At the DFT-HSE06 level, a Mg-on-Ca substitution (Mg_{Ca}) in Ca-Zn compound CaZn in P63/mmc (dopant: Mg, 6.25%) shows a DOS near E_F (about ±0.4 eV) of 0.596 states/eV per atom.
At the AM05 level, Cd substituting for Mg (next to 10 Mg) in CaMg11Pd in C2/m (9.09% Cd) shows a DOS near E_F (about ±0.4 eV) of 0.463 states/eV per atom.
At the DFT-HSE06 level, a neutral O monovacancy (V_{O}) in La3ZnO (lanthanum zinc oxide) in Imma (30-atom simulation cell) shows a DOS near E_F (about ±0.4 eV) of 0.591 states/eV per atom.
According to AM05, Hf6RuAl2 in P-62m has a DOS near E_F (about ±0.4 eV) of 0.963 states/eV per atom.
At the DFT (LDA) level, a Pd-on-Al substitution (Pd_{Al}) in Heusler NbRu2Al (on 1 of 8 sublattice sites) shows a DOS near E_F (about ±0.4 eV) of 0.426 states/eV per atom.
When Mn3SnC (cubic antiperovskite, Pm-3m) is measured, the ordered moment is 2.5 μB (for Mn, 6 K, neutron powder diffraction). According to DFT-PBEsol, Mn3SnC in Cmcm has a DOS near E_F (about ±0.4 eV) of 0.733 states/eV per atom, a spin polarisation of the electronic states near the Fermi level of -24.01 %, a VRH shear modulus G of 64.39 GPa, an E_Hill of 170.6 GPa, a frequency of the highest optical mode at Γ in the computed cell of 673.2 cm-1 and a maximum atom-resolved spin moment of 2.568 μB.
In the lab, Fe (Fm-3m) shows an ordered moment of 0.7 μB (fcc, for Fe, metastable fcc phase). According to HISS, fcc iron has a DOS near E_F (about ±0.4 eV) of 0.518 states/eV per atom, a spin polarisation of the electronic states near the Fermi level of -60.80 % and a maximum atom-resolved spin moment of 3.251 μB.
At the optPBE-vdW level, F substituting for O in Y4O in Pm-3m (1 in 8) shows a DOS near E_F (about ±0.4 eV) of 1.186 states/eV per atom.
According to HSE12s, a neutral Si-on-Sn antisite (site 5 of 5) in Sn5Ge3Si4 in Pm (24-atom cell) has a DOS near E_F (about ±0.4 eV) of 0.039 states/eV per atom.
According to r2SCAN+rVV10, Sn4SbP2 in R-3m has a DOS near E_F (about ±0.4 eV) of 0.335 states/eV per atom.
According to DFT-PBEsol, a neutral In monovacancy (V_{In}) in In4NPAs2 in P-42m (32-atom simulation cell) has a DOS near E_F (about ±0.4 eV) of 0.376 states/eV per atom.
At the r2SCAN+SOC level, Ti2TaMoC3 (titanium tantalum molybdenum carbide) in P-1 shows a DOS near E_F (about ±0.4 eV) of 0.415 states/eV per atom.